Calculated properties

[HISS] Cd2MgSTe2 in P3m1: calculated energy gap = 1.65 eV
[HSE06 hybrid DFT] trigonal indium aluminum antimonide (In2AlSb3) in P3m1: calculated energy gap = 0.78 eV
[PET-OMat-S (machine-learned potential)] hexagonal intermetallic Ti3Co2Cu3 in P-62m (remark: without LO-TO splitting): top zone-centre optical mode = 267 1/cm
[SOGGA] tetragonal Cd4HgSeTe4 in I-4m2: lowest zone-centre optic mode frequency (negative when imaginary) = 21.95 1/cm
[r2SCAN meta-GGA] rhombohedral magnesium cadmium telluride (MgCd4Te5) in R3m: electron effective mass = 0.11 m_e
[GW (G0W0@r2SCAN)] trigonal lithium lanthanum telluride (LiLaTe2) in P-3m1: calculated smallest direct gap = 2.377 eV
[HSE06+BSE] LuAlWO6 in P312 (remark: doubtful): lowest direct exciton binding energy = 0.783 eV, excitation energy of the lowest-lying bright excitonic state = 3.807 eV, n_BSE(589 nm) = 2.247
[DFT (PBEsol)] L-Mg2NF, +2% biaxial strain parallel to (110): mean atomic volume = 11.3 Å3/atom [experiment: unstrained Mg2NF (I41/amd): volume = 11.00 Å³/atom (diffraction)]